{"formula": "Co2ZrSi3", "sg": "I4/mmm, no. 139", "xc": "SevenNet-l3i5 (machine-learned potential)", "average volume per atom [Å³ per atom]": 14.0}
{"formula": "AgCu2PSe4", "sg": "P-42m", "xc": "PBEsol", "average volume per atom [Å³ per atom]": 27.5}
{"formula": "UAs", "sg": "P63/mmc", "case": "started as wurtzite", "xc": "r²SCAN", "average volume per atom [Å³ per atom]": 31.9, "measured": "UAs (Fm-3m): volume = 23.96 Å³/atom (diffraction)"}
{"formula": "Al3SbAs2", "sg": "P-3m1, no. 164", "xc": "PBEsol", "average volume per atom [Å³ per atom]": 19.8}
{"formula": "Fe7Ru", "sg": "Fm-3m", "xc": "PBEsol", "average volume per atom [Å³ per atom]": 10.5}
{"formula": "CoYGe", "sg": "P6_3/mmc, no. 194", "xc": "MACE-MPA-0 (machine-learned potential)", "average volume per atom [Å³ per atom]": 18.3}
{"formula": "SnZnTi", "sg": "P6_3/mmc, no. 194", "xc": "HSE12s", "remark": "doubtful", "average volume per atom [Å³ per atom]": 18.3}
{"formula": "Cd6Cs3Rb3AsP5", "sg": "P31m, no. 157", "xc": "PET-OMat-S (machine-learned potential)", "average volume per atom [Å³ per atom]": 32.9}
{"formula": "Cu2La2O5", "sg": "Pbam, no. 55", "case": "-2.4% (001) biaxial strain", "xc": "HSE06", "average volume per atom [Å³ per atom]": 12.0, "measured": "unstrained Cu2La2O5 (Pbam): volume = 12.52 Å³/atom (296 K, diffraction)"}
{"formula": "Sr2BaO3", "sg": "Immm, no. 71", "case": "Immm-ordered", "xc": "HSE06", "average volume per atom [Å³ per atom]": 18.5}
{"formula": "Ni4SnSb", "sg": "P4mm", "xc": "OFR2", "average volume per atom [Å³ per atom]": 14.1}
{"formula": "zirconium monogermanide", "sg": "Pnma, no. 62", "xc": "r²SCAN", "average volume per atom [Å³ per atom]": 18.8}
{"formula": "As4Te3S3", "sg": "Cm, no. 8", "case": "+1.2% (001) biaxial strain", "xc": "rev-vdW-DF2", "average volume per atom [Å³ per atom]": 25.4}
{"formula": "CrNb10", "sg": "C2/m, no. 12", "xc": "PBEsol", "average volume per atom [Å³ per atom]": 16.9}
{"formula": "TaCo2", "sg": "Fd-3m", "case": "at 3 GPa", "xc": "r²SCAN", "remark": "doubtful", "average volume per atom [Å³ per atom]": 12.7, "measured": "TaCo2 (Fd-3m) at ambient pressure: volume = 12.59 Å³/atom (diffraction)"}
{"formula": "Fe3Sr2O5", "sg": "Immm, no. 71", "xc": "PBEsol", "average volume per atom [Å³ per atom]": 12.2}